First-principles data

Task: estimate the DFT-HSE06 result for Hf2VSi2Ge [Cmmm].
Answer: theoretical VBM–CBM gap 0.00 eV

Task: estimate the DFT-PBEsol result for Y3CuS6 [P-1] (remark: doubtful: the gap is so narrow that the bands may be crossed or inverted).
Answer: theoretical VBM–CBM gap 0.12 eV

Task: estimate the DFT (LDA) result for MnInSn [I4mm].
Answer: theoretical VBM–CBM gap 0.00 eV

Task: estimate the DD-RSH-CAM result for LaZrNbO6 [P312].
Answer: theoretical VBM–CBM gap 6.61 eV

Q: What does HISS give for Cd2AgZn [P4mm]?
A: The theoretical VBM–CBM gap is 0.00 eV.

Task: estimate the DD-RSH-CAM result for half-Heusler TiIrSb.
Answer: theoretical VBM–CBM gap 1.57 eV
Measurements on it find an optical gap of 2.4 eV (diffuse reflectance).

Q: What does DFT-HSE06 give for BaTiN2 [P4/nmm]?
A: The theoretical VBM–CBM gap is 1.69 eV.

Q: What does HISS+SOC give for SrLa2S2F4 [I4/mmm] (-0.5% biaxial strain in the (001) plane)?
A: The theoretical VBM–CBM gap is 3.03 eV.

Task: estimate the DFT-HSE06 result for NbNiGe [P-62m].
Answer: theoretical VBM–CBM gap 0.00 eV

Q: What does DFT (LDA) give for Y2Se3 [P-3m1]?
A: The theoretical VBM–CBM gap is 0.87 eV.

Q: What does HSE12s give for MgSnPbAs2 [Cm]?
A: The theoretical VBM–CBM gap is 0.00 eV.

Q: What does PBEsol+SOC give for CuSiO3 [Pmma] (+1% biaxial strain in the (001) plane) (remark: not the ground state)?
A: The theoretical VBM–CBM gap is 0.31 eV.
Measurements on unstrained CuSiO3 (dehydrated dioptase, R-3) find a band gap of 3.52 eV (powder, 300 K, UV-VIS reflectance).

Q: What does HISS give for Tl2Au2Se3S [Amm2] (remark: doubtful)?
A: The theoretical VBM–CBM gap is 0.60 eV.

Task: estimate the AM05 result for CuAu-ordered GaP0.5As0.5.
Answer: theoretical VBM–CBM gap 1.07 eV
Experimentally, GaP0.5As0.5 (alloy, F-43m) has a band gap of 2.0 eV (300 K).

Task: estimate the revPBE0 result for Na2H2SSe [Pm].
Answer: theoretical VBM–CBM gap 4.80 eV

Task: estimate the HSE12 result for InAl3AsP3 [R3m].
Answer: theoretical VBM–CBM gap 2.15 eV

Q: What does GAM give for YNi4Ga [Cmmm]?
A: The theoretical VBM–CBM gap is 0.00 eV.

Q: What does HLE17 give for BaAsO3 [Fm-3m]?
A: The theoretical VBM–CBM gap is 0.79 eV.

Task: estimate the MN12-L result for PtSSe [R-3m] (+5.4% shear strain between [1-100] and [0001]).
Answer: theoretical VBM–CBM gap 0.51 eV

Task: estimate the HISS+SOC result for In3Al2NP4 [R3m].
Answer: theoretical VBM–CBM gap 0.62 eV

Task: estimate the r²SCAN0 result for Cs3NbSeTe3 [R3m].
Answer: theoretical VBM–CBM gap 2.98 eV

Q: What does RS-DDH give for KNa2P [Pmmn]?
A: The theoretical VBM–CBM gap is 1.08 eV.

Task: estimate the DFT-HSE06 result for NiSnIn [Imma].
Answer: theoretical VBM–CBM gap 0.00 eV

Q: What does DSH give for KSbTe2 [C2/c]?
A: The theoretical VBM–CBM gap is 1.71 eV.

Task: estimate the DFT-HSE06 result for Cu2ZnSiS2Se2 [Fmm2] (2 GPa).
Answer: theoretical VBM–CBM gap 2.07 eV

Task: estimate the OFR2 result for CuAl4Si [R-3m] (using the PtAl4Si cell parameters).
Answer: theoretical VBM–CBM gap 0.00 eV

Q: What does OFR2 give for Nb3Co2Cu [P-3m1] (under uniaxial strain of +2% in the [11-20] direction)?
A: The theoretical VBM–CBM gap is 0.00 eV.

Q: What does DFT-HSE06 give for ordered Sn0.25Si0.25Ge0.5 [Pmm2] (under uniaxial strain of -0.8% in the [100] direction) (remark: doubtful: so small a gap may close between the k-points)?
A: The theoretical VBM–CBM gap is 0.08 eV.

Q: What does DD-r²SCANH give for LaCdO2Br [I4mm]?
A: The theoretical VBM–CBM gap is 3.57 eV.

Q: What does DFT-HSE06 give for ordered Mg0.25Zn0.75O [P-4m2]?
A: The theoretical VBM–CBM gap is 2.79 eV.
Experiment gives Mg0.25Zn0.75O (alloy, wurtzite, P63mc) a band gap of 3.8 eV (film, 300 K, optical absorption).

Q: What does GW (G0W0 from r²SCAN) give for ordered Ge0.125Si0.875 [Cm] ((001) in-plane biaxial strain of -2.4%)?
A: The theoretical VBM–CBM gap is 0.89 eV.

Task: estimate the HSEsol result for SrPd2In [P6_3/mmc] (under uniaxial strain of +0.5% in the [11-20] direction).
Answer: theoretical VBM–CBM gap 0.00 eV